{"compound": "R8 Ge", "measured": "Ge (Fd-3m): density 5.323 g/cm³ (at STP)", "method": "PBEsol", "crystal density [g/cm3]": 5.861, "average nearest-neighbor distance [Å]": 2.485, "unit-cell edge length a [Å]": 9.865, "lattice constant c [Å]": 5.859, "mean Ge-site bond distance (CN = 4) [Å]": 2.493}
{"compound": "CuBr", "system": "sheet", "method": "PBEsol", "remark": "doubtful", "m_h* (harmonic average over directions) [m0]": 1.525}
{"compound": "Br6 Ge1 K2", "space_group": "Fm-3m", "method": "LAK", "electron band mass [m0]": 0.34}
{"compound": "rock salt VO", "space_group": "Fm-3m", "system": "(110) in-plane biaxial strain of +1.5%", "method": "LDA", "net magnetization [μB per atom]": 0.00}
{"compound": "HfZr2TiO8 (hafnium zirconium titanium oxide)", "space_group": "I-42m", "method": "PBEsol", "formation energy per atom [eV per atom]": -3.47}
{"compound": "ordered Hf0.5Zr0.5N", "space_group": "P4/mmm", "system": "P4/mmm configuration, 67% heteroatomic pairs", "method": "PET-OMat-S (machine-learned potential)", "V/N [A^3/atom]": 11.9}
{"compound": "LiF (lithium fluoride)", "measured": "static permittivity 9.01 (tabulated)", "method": "PBEsol", "static dielectric constant ε_0": 9.2}
{"compound": "RuCuAl", "space_group": "F-43m", "method": "PBE", "remark": "without LO-TO splitting", "maximum zone-center phonon frequency (no LO-TO splitting) [cm-1]": 274}
{"compound": "Ca2 H3 O6 P1", "space_group": "P-62m", "system": "uniaxial strain ∥ [0001]: +1.2%", "method": "r²SCAN", "V/N [A^3/atom]": 10.5}
{"compound": "BaSrTiSnO6", "space_group": "Pmmm", "system": "at 2.5 GPa", "method": "r²SCAN", "m_h* (harmonic average over directions) [m0]": 1.184}
{"compound": "Hf2 S1 Se5 Zr1", "space_group": "P3m1", "system": "(0001) in-plane biaxial strain of -1.6%", "method": "PBE+D3(BJ)", "remark": "without LO-TO splitting", "maximum zone-center phonon frequency (no LO-TO splitting) [cm-1]": 323}
{"compound": "MgO", "space_group": "Fm-3m", "measured": "band gap 7.8 eV (rock-salt, approximate)", "method": "RPBE", "computed smallest direct gap [eV]": 4.138}
{"compound": "Fe5Co4Pd", "space_group": "P4/m", "method": "PET-OMat-S (machine-learned potential)", "remark": "without LO-TO splitting", "maximum zone-center phonon frequency (no LO-TO splitting) [cm-1]": 262}
{"compound": "Sr3HfRuO7 (strontium hafnium ruthenium oxide)", "space_group": "I4mm", "method": "r²SCAN", "net magnetization [μB per atom]": 0.18}
{"compound": "Y2CoIn8", "space_group": "P4/mmm", "method": "SevenNet-0 (machine-learned potential)", "V/N [A^3/atom]": 23.7}
{"compound": "TaWGe2 (tantalum tungsten germanide)", "space_group": "P4/mmm", "method": "PBEsol", "V/N [A^3/atom]": 17.1}
{"compound": "Li3TaNb2O9 (lithium tantalum niobium oxide)", "space_group": "Cm", "method": "HSE06@PBE", "computed E_g [eV]": 4.62}
{"compound": "RbHSO4", "space_group": "P21/c", "method": "PBEsol", "remark": "without LO-TO splitting", "maximum zone-center phonon frequency (no LO-TO splitting) [cm-1]": 2366}
{"compound": "LaZn intermetallic", "space_group": "Pm-3m", "measured": "volume 26.37 Å³/atom (diffraction)", "method": "vdW-DF", "V/N [A^3/atom]": 27.5}
{"compound": "MoV4N5 (molybdenum vanadium nitride)", "space_group": "R-3m", "system": "P = 8 GPa", "method": "PBEsol", "average DOS within approximately ±0.2 eV of the Fermi level [states/eV per atom]": 0.781}
{"compound": "ordered Al0.75Ga0.25P", "space_group": "Cm", "system": "uniaxial [010] strain of +3.6%, laterally clamped", "method": "LDA", "computed smallest direct gap [eV]": 1.279}
{"compound": "CoFe intermetallic", "space_group": "P-6m2", "measured": "CoFe (ordered CsCl type, Pm-3m): ordered moment 3.05 μB (for Fe, approximate)", "method": "PBEsol", "remark": "not the ground state", "average DOS within approximately ±0.2 eV of the Fermi level [states/eV per atom]": 1.539, "electron spin polarization in an energy window around E_F [%]": -60.58, "maximum atom-resolved spin moment [μB]": 2.423}
{"compound": "C2 Mo3 O4 Ti3", "space_group": "P-3m1", "system": "constrained to the Ti3Mo3C2N4 lattice", "method": "r²SCAN", "average nearest-neighbor distance [Å]": 2.151, "mean O-site bond distance (CN = 6) [Å]": 2.200}
{"compound": "Al1 As1 B2 P2", "space_group": "P3m1", "system": "uniaxial strain ∥ [0001]: +1.2%", "method": "PBE", "unit-cell edge length a [Å]": 3.478, "lattice constant c [Å]": 8.879, "crystal density [g/cm3]": 3.311, "average nearest-neighbor distance [Å]": 2.055, "shortest P nearest-neighbour distance [Å]": 1.974, "d_max from P to its first coordination shell [Å]": 2.104}